Relaxed structures from a DFT study of N on O's site in HfSiO4 (I41/amd)

They can include metastable forms and reference structures, such as a clean host or a free molecule. Learned potentials proposed many of the starting structures, and made any amorphous part.

A periodic cell (Hf16NO63Si16, net moment 1 μB), relaxed in DD-RSH-CAM with forces of up to 0.12 eV/Å left:
96
Lattice="6.5812 -6.5812 5.9708 6.5812 6.5812 5.9708 -6.5812 -6.5812 5.9708" pbc="T T T"
O -1.211 -1.675 2.655
O 1.211 -1.674 2.655
Si 0 -1.644 3.721
Hf 3.294 1.651 3.737
O 3.289 -0.439 4.146
O 3.301 -2.852 4.152
O 0 -2.844 4.806
O -0.001 -0.431 4.79
Hf 0 -4.93 5.229
Si 3.292 -1.643 5.222
O -2.093 -4.934 5.642
O 2.092 -4.934 5.642
O 2.088 1.646 5.65
O 4.497 1.644 5.642
O -4.508 -4.942 5.654
O 4.507 -4.942 5.654
O 2.086 -1.642 6.293
O 4.495 -1.637 6.3
Si -3.295 -4.934 6.72
Si 3.294 -4.933 6.72
Hf 0 -1.646 6.706
Hf 6.581 -1.633 6.714
Si 3.294 1.646 6.72
Hf 6.581 4.882 6.692
N 6.581 -6.153 7.137
O 0 -6.139 7.134
O 0 -3.732 7.129
O 6.581 0.433 7.137
O 6.582 2.825 7.13
O 6.582 -3.672 7.156
O -3.304 -6.137 7.796
O 3.304 -6.137 7.796
O -3.291 -3.727 7.791
O 3.29 -3.727 7.791
O 3.295 0.442 7.795
O 3.297 2.852 7.793
Hf -3.295 -8.226 8.21
Hf 3.294 -8.226 8.209
Si 0 -4.934 8.207
Hf 3.291 -1.643 8.207
Si 6.581 1.632 8.215
Si 6.581 -4.85 8.251
O -1.205 -8.225 8.624
O 1.205 -8.225 8.625
O -1.206 -1.659 8.611
O 1.206 -1.658 8.611
O 5.373 -1.631 8.637
O 7.789 -1.63 8.636
O -1.206 -4.937 9.28
O 1.206 -4.938 9.28
O 5.369 -4.877 9.31
O 7.793 -4.878 9.309
O 5.377 1.643 9.288
O 7.786 1.643 9.288
Si 0 -8.226 9.698
Hf 3.287 -4.93 9.706
Si 0 -1.657 9.683
Si 6.581 -1.633 9.707
Hf 3.29 1.645 9.702
Hf 9.872 1.645 9.703
O 3.28 -9.433 10.123
O 3.293 -7.02 10.117
O 3.285 -2.846 10.121
O 9.877 -2.847 10.121
O 3.286 -0.437 10.119
O 9.877 -0.436 10.119
O 0 -0.453 10.744
O 0 -9.425 10.776
O 0 -7.017 10.77
O 0 -2.867 10.758
O 6.581 -2.836 10.787
O 6.581 -0.43 10.783
Hf -0.001 -11.519 11.182
Si 3.289 -8.224 11.193
Hf -0.001 -4.949 11.187
Hf 6.581 -4.928 11.209
Si 3.289 -1.641 11.194
Si 9.873 -1.641 11.193
O 2.084 -4.937 11.612
O 4.493 -4.935 11.62
O 2.086 -8.218 12.271
O 4.495 -8.223 12.264
O 2.082 -1.645 12.266
O 4.492 -1.64 12.27
O 8.67 -1.64 12.27
O 11.08 -1.645 12.265
Si 3.287 -4.935 12.691
Hf 6.581 -1.64 12.687
O 6.581 -6.142 13.101
O 6.581 -3.73 13.105
O 3.286 -6.139 13.765
O 3.284 -3.73 13.764
Hf 3.29 -8.225 14.179
Si 6.581 -4.938 14.177
O 5.373 -4.935 15.247
O 7.789 -4.935 15.247

A periodic cell (Hf16NO63Si16, charge -1), relaxed in DD-RSH-CAM with forces of up to 0.32 eV/Å left:
96
Lattice="6.5812 -6.5812 5.9708 6.5812 6.5812 5.9708 -6.5812 -6.5812 5.9708" pbc="T T T"
O -1.219 -1.678 2.678
O 1.218 -1.675 2.678
Si 0 -1.652 3.728
Hf 3.275 1.647 3.73
O 3.291 -2.844 4.146
O 3.293 -0.435 4.149
O 0.001 -2.852 4.815
O -0.001 -0.442 4.801
Hf -0.001 -4.938 5.223
Si 3.292 -1.642 5.221
O -4.462 -4.901 5.617
O 4.462 -4.899 5.615
O 4.492 1.644 5.64
O -2.072 -4.941 5.652
O 2.072 -4.942 5.65
O 2.086 1.645 5.652
O 2.086 -1.643 6.291
O 4.492 -1.638 6.3
Si -3.287 -4.933 6.716
Si 3.287 -4.933 6.715
Hf 6.583 -1.658 6.716
Hf -0.001 -1.646 6.703
Si 3.293 1.644 6.72
Hf 6.583 5.022 6.709
N 6.578 -6.155 7.09
O 0.001 -6.148 7.142
O -0.001 -3.737 7.134
O 6.58 0.433 7.14
O 6.58 2.841 7.129
O 6.582 -3.673 7.184
O -3.29 -6.138 7.791
O 3.292 -6.138 7.79
O -3.289 -3.728 7.792
O 3.29 -3.729 7.791
O 3.299 0.437 7.79
O 3.291 2.849 7.792
Hf -3.305 -8.226 8.206
Hf 3.305 -8.225 8.207
Si 0 -4.94 8.213
Si 6.582 -4.946 8.206
Hf 3.295 -1.646 8.207
Si 6.582 1.649 8.207
O -1.207 -8.234 8.632
O 1.206 -8.234 8.632
O -1.208 -1.668 8.602
O 1.208 -1.669 8.601
O 5.371 -1.629 8.641
O 7.791 -1.628 8.641
O -1.209 -4.939 9.281
O 1.209 -4.938 9.28
O 5.379 -4.898 9.319
O 7.784 -4.901 9.319
O 5.376 1.645 9.286
O 7.786 1.645 9.287
Si 0 -8.237 9.711
Hf 3.306 -4.934 9.703
Si 0 -1.674 9.673
Si 6.581 -1.639 9.707
Hf 3.279 1.651 9.707
Hf 9.883 1.651 9.702
O 3.291 -9.426 10.117
O 3.29 -7.016 10.119
O 3.296 -2.849 10.117
O 9.866 -2.849 10.117
O 3.288 -0.44 10.118
O 9.875 -0.441 10.12
O -0.001 -2.871 10.744
O 0.001 -0.457 10.712
O -0.001 -9.43 10.793
O 0 -7.018 10.773
O 6.582 -2.836 10.791
O 6.581 -0.435 10.783
Si 3.289 -8.223 11.19
Hf 0.002 -4.924 11.206
Hf 6.58 -4.93 11.186
Si 3.296 -1.646 11.193
Si 9.866 -1.646 11.194
Hf 0.002 -11.572 11.277
O 2.09 -4.938 11.611
O 4.495 -4.937 11.623
O 2.09 -8.219 12.27
O 4.495 -8.226 12.261
O 2.101 -1.661 12.268
O 11.062 -1.663 12.268
O 4.502 -1.641 12.268
O 8.661 -1.642 12.269
Si 3.288 -4.937 12.691
Hf 6.58 -1.651 12.697
O 6.582 -6.148 13.102
O 6.581 -3.737 13.109
O 3.283 -6.145 13.761
O 3.291 -3.731 13.763
Hf 3.285 -8.225 14.176
Si 6.581 -4.946 14.188
O 5.364 -4.95 15.24
O 7.799 -4.949 15.239

A periodic cell (Hf16NO63Si16, charge +1), relaxed in DD-RSH-CAM with forces of up to 0.18 eV/Å left:
96
Lattice="6.5812 -6.5812 5.9708 6.5812 6.5812 5.9708 -6.5812 -6.5812 5.9708" pbc="T T T"
O 1.161 -1.549 2.61
O -1.239 -1.689 2.67
Si -0.019 -1.624 3.718
Hf 3.265 1.633 3.711
O 3.321 -2.88 4.127
O 3.275 -0.463 4.135
O 0.047 -2.845 4.78
O -0.039 -0.43 4.809
Hf -0.004 -4.921 5.232
Si 3.294 -1.673 5.208
O -4.447 -4.97 5.64
O 2.46 -4.969 5.587
O -2.045 -4.93 5.641
O 2.058 1.633 5.623
O 4.467 1.639 5.611
O 4.977 -5.391 6.258
O 2.095 -1.666 6.288
O 4.5 -1.668 6.284
Si -3.244 -4.941 6.718
Hf 0.006 -1.636 6.704
Hf 6.59 -1.597 6.716
Si 3.269 1.626 6.692
Hf 6.535 4.927 6.679
Si 3.424 -5.046 6.853
N 6.109 -6.01 7.034
O 0.056 -6.118 7.115
O 0.05 -3.739 7.097
O 6.564 0.468 7.128
O 6.561 2.865 7.127
O 6.657 -3.623 7.152
O -3.267 -6.143 7.784
O 3.373 -3.769 7.805
O -3.288 -3.742 7.788
O 3.294 0.425 7.77
O 3.277 2.822 7.777
O 3.202 -6.193 7.92
Hf 3.274 -8.27 8.235
Hf -3.303 -8.21 8.191
Si 0.01 -4.922 8.201
Si 6.492 -4.793 8.233
Hf 3.301 -1.663 8.2
Si 6.559 1.666 8.199
O -1.215 -8.199 8.612
O 1.19 -8.24 8.621
O -1.194 -1.657 8.611
O 1.212 -1.657 8.602
O 5.382 -1.622 8.632
O 7.798 -1.585 8.64
O 7.744 -4.989 9.223
O -1.217 -4.928 9.252
O 1.187 -4.897 9.297
O 5.375 1.659 9.287
O 7.764 1.655 9.288
O 5.339 -4.788 9.351
Hf 9.813 1.628 9.568
Si -0.015 -8.209 9.69
Si 0.013 -1.639 9.681
Si 6.589 -1.616 9.705
Hf 3.315 1.627 9.666
Hf 3.258 -4.943 9.759
O 3.266 -9.461 10.126
O 9.841 -2.853 10.104
O 3.255 -2.843 10.121
O 3.295 -0.434 10.104
O 9.92 -0.439 10.1
O 3.294 -7.04 10.162
O 0.043 -0.43 10.743
O -0.01 -9.416 10.764
O -0.005 -7.006 10.764
O -0.022 -2.836 10.77
O 6.604 -2.825 10.78
O 6.586 -0.409 10.781
Hf 0.155 -11.471 11.144
Si 3.291 -8.254 11.206
Hf -0.031 -4.924 11.175
Hf 6.552 -4.922 11.2
Si 3.273 -1.634 11.187
Si 9.856 -1.646 11.18
O 2.053 -4.938 11.607
O 4.47 -4.937 11.622
O 4.5 -8.275 12.274
O 2.089 -8.238 12.279
O 11.05 -1.671 12.264
O 2.067 -1.61 12.262
O 4.48 -1.641 12.261
O 8.657 -1.633 12.26
Si 3.257 -4.939 12.664
Hf 6.578 -1.638 12.681
O 6.539 -6.133 13.124
O 6.533 -3.729 13.113
O 3.268 -6.141 13.738
O 3.243 -3.734 13.735
Hf 3.295 -8.251 14.174
Si 6.542 -4.928 14.192
O 7.787 -4.925 15.226
O 5.358 -4.917 15.324
